Simulation summary

alpha-VIr in Cmmm (-1% uniaxial strain along [100]) was studied in DFT (r2SCAN), where its mean atomic volume equals 13.5 Å3/atom. Measurements on unstrained VIr (Cmmm) find a volume of 13.67 Å³/atom (diffraction).
1T-vanadium(IV) telluride (-1.5% biaxial strain in the (0001) plane) was studied in r2SCAN+D3(BJ)+SOC, where its density of states within about 0.2 eV of the Fermi energy equals 0.675 states/eV per atom, its largest local spin magnetic moment μ_spin equals 1.587 Bohr magnetons and its maximum absolute m_orb over all atomic sites equals 0.046 Bohr magnetons.
MoPt3 in Pm-3m was studied in DFT (LDA) (remark: doubtful; without LO-TO splitting), where its highest-frequency Γ mode without LO–TO splitting equals 171 cm-1.
Within PET-OMAD-S (machine-learned potential), VWGe in P-62m (remark: without LO-TO splitting) is found to have a highest-frequency Γ mode without LO–TO splitting of 317 cm-1.
Within DFT (PBEsol), Au2ZnSnS3Se in P1 (remark: doubtful) is found to have a static k value of 16.8.
InGeSb in P63mc was studied in OFR2, where its calculated band gap Eg equals 0.00 eV.
Within PET-MAD-S 1.6 (machine-learned potential), Re3Al2Si4 in C2 is found to have a formation energy from the elements of -0.37 eV/atom.
YSc2InN4 in I4/mmm (+2% uniaxial strain along [110]) was studied in PBEsol on HSE06 bands with spin–orbit coupling, where its electron mobility (directional average, 300 K) equals 202.0 cm²/(V s) and its longitudinal electron mobility (parallel to stress, 300 K) equals 272.4 cm²/(V s).
Within DFT (PBEsol), FeMn3PtNi4 in Imm2 (remark: not the ground state) is found to have a formation energy from the elements of 0.00 eV/atom.
Within Stillinger-Weber (force field), CdHgZn5Se7 in R3m is found to have a compression modulus of 62 GPa.
Within SevenNet-l3i5 (machine-learned potential), monoclinic barium bismuth oxide in C2/m is found to have a lowest ω_opt(Γ) (< 0 if imaginary) of 48.46 cm-1.
Sc2FeRuIn2 in Amm2 (+1.2% uniaxial strain along [100]) was studied in DFT (PBEsol), where its strain energy per atom equals 1.275 meV/atom and its uniaxial tensile stress (negative in compression) equals 1.940 GPa.
Within DFT (PBEsol), Heusler HfRu2Sn in Fm-3m is found to have a mean atomic volume of 16.2 Å3/atom.
Within rVV10, LaMnAs in P4/nmm is found to have an elastic constant C13 of 49.56 GPa, an elastic constant C33 of 64.69 GPa, an elastic constant C44 of 45.65 GPa, a largest local spin magnetic moment μ_spin of 1.713 Bohr magnetons, a Poisson's ratio (Voigt–Reuss–Hill average) of 0.252 and a polycrystalline longitudinal elastic wave velocity vl of 4.194 km/s.
Within DFT (r2SCAN), Zr3Nb2WN6 in P3m1 is found to have a resistivity ρ at 300 K of 119.6 μΩ·cm.
LiMgZrAu in F-43m was studied in evGW0@PBEsol, where its calculated band gap Eg equals 0.63 eV.
Within PET-OMat-S (machine-learned potential), HfRu2In in Fm-3m is found to have a formation energy from the elements of -0.40 eV/atom.
Within DFT (LDA), 10H-zinc monosulfide in P63mc (-0.75% biaxial strain in the (11-20) plane) is found to have a strain energy per atom of 0.948 meV/atom and an average in-plane stress (tensile positive) of -1.125 GPa.
Within N12, GdCuMnGe2 in I-4m2 is found to have a magnetic moment per atom of 1.95 μB per atom.
scandium orthotantalate in I41md (on the lattice of IrTaO4) was studied in SCAN0, where its calculated minimum direct band gap equals 6.056 eV.
Nb2VAu in Ama2 was studied in DFT (PBEsol), where its mean atomic volume equals 16.3 Å3/atom.
BeCu2SnTe4 in I-4 was studied in DFT (LDA) (remark: doubtful: it includes the strain energy of another functional's geometry), where its formation energy from the elements equals -0.14 eV/atom.
Within PET-MAD-S 1.6 (machine-learned potential), stannite Cu2CdSiTe4 in I-42m (-3% uniaxial strain along [100]) is found to have a strain energy per atom of 2.761 meV/atom and a uniaxial tensile stress (negative in compression) of -1.010 GPa.
Zn4GaSn in Pmmm was studied in DFT (r2SCAN), where its mean atomic volume equals 17.2 Å3/atom.